First-principles data

* Th2CO (R-3m, No. 166): PBEsol, at 300 K with vibrations atomic volume at room temperature with phonon contributions (PBEsol) 17.39 A^3/atom
* CuZn3 (Pnma, No. 62): PBEsol, at 300 K with vibrations atomic volume at room temperature with phonon contributions (PBEsol) 13.28 A^3/atom
* YbAg4 (Pnma, No. 62): PBEsol, at 300 K with vibrations atomic volume at room temperature with phonon contributions (PBEsol) 19.15 A^3/atom
* cubic K2Sn2O3: PBEsol, at 300 K with vibrations atomic volume at room temperature with phonon contributions (PBEsol) 21.23 A^3/atom; vs measured: K2Sn2O3 (R-3m): volume = 21.28 Å³/atom (diffraction)